{"compound": "Hf", "space_group": "P6/mmm", "method": "r2SCAN meta-GGA", "electronic DOS in a window of about ±0.2 eV centered on the Fermi energy [states/eV per atom]": 0.701, "average v_F [10⁵ m/s]": 3.439, "G_H [GPa]": 69.58, "isotropic Young's modulus in the Voigt–Reuss–Hill (VRH) scheme [GPa]": 172.9, "single-crystal elastic constant C11 [GPa]": 208.6, "single-crystal elastic constant C12 [GPa]": 74.24, "experiment": "Hf (P63/mmc): shear modulus = 55.8 GPa (polycrystal, 293 K); Hf (hcp, P63/mmc): Young's modulus = 138 GPa"}
{"compound": "hexagonal titanium (Ti)", "space_group": "P6/mmm", "method": "r2SCAN meta-GGA", "electronic DOS in a window of about ±0.2 eV centered on the Fermi energy [states/eV per atom]": 0.801, "average v_F [10⁵ m/s]": 2.260, "Drude plasma energy ħω_p averaged over directions [eV]": 2.778, "bare in-plane plasma frequency ω_p,ab [eV]": 2.724, "free-carrier plasma energy in the c direction [eV]": 2.883, "mean ρ_0 × λ over crystal directions [10⁻¹⁶ Ω m²]": 18.88, "experiment": "Ti (P63/mmc): plasma energy = 2.52 eV (Drude fit by eye to infrared optical constants)"}